First-principles data

C14H14N4O4 (#2)
functional: r2SCAN+D3(BJ)
average volume per atom: 9.1 Å3/atom
experiment: volume = 9.93 Å³/atom (298 K, diffraction)

Rh7Au (#225), uniaxial strain ∥ [110]: +2.4%
functional: r2SCAN+rVV10
average volume per atom: 14.2 Å3/atom

RbGaAsH (P63mc)
functional: DFT-r2SCAN
average volume per atom: 23.1 Å3/atom

Ba4Pt2AuZn (P-6m2)
functional: DFT-r2SCAN
average volume per atom: 39.5 Å3/atom

ordered Ta0.5Nb0.5C (#187), P = 10 GPa
functional: DFT-HSE06
average volume per atom: 10.7 Å3/atom

Al4Cu5Co (#156)
functional: DFT-r2SCAN
average volume per atom: 13.0 Å3/atom

V2CSb (P63/mmc), +1.5% biaxial strain in the (0001) plane
functional: DFT-HSE06
average volume per atom: 13.6 Å3/atom

Y5Ge3 (#193)
functional: DFT (LDA)
average volume per atom: 23.6 Å3/atom

AlIrF6 (#148)
functional: DFT-PBEsol
average volume per atom: 11.5 Å3/atom

GaIn5NAs5 (#8)
functional: DFT (LDA)
average volume per atom: 24.5 Å3/atom

In3AlRh2Cu2Fe4Hf4 (#42), under biaxial strain of -0.5% in the (001) plane
functional: DFT-PBEsol
average volume per atom: 15.0 Å3/atom

Al5Cu2Co2Ag (#12)
functional: DFT-r2SCAN
average volume per atom: 13.8 Å3/atom

Cu2LiF4 (#227)
functional: DFT-PBEsol
average volume per atom: 11.2 Å3/atom

In2CdSiO6 (#146), R3 ordering, 62% unlike pairs
functional: DFT-r2SCAN
average volume per atom: 11.2 Å3/atom

C5H12N2S (#14)
functional: rVV10
remark: doubtful: two programs disagree under rVV10
average volume per atom: 8.7 Å3/atom
experiment: volume = 9.82 Å³/atom (293 K, diffraction)

MgIrNiGa (F-43m)
functional: DFT-HSE06
average volume per atom: 13.5 Å3/atom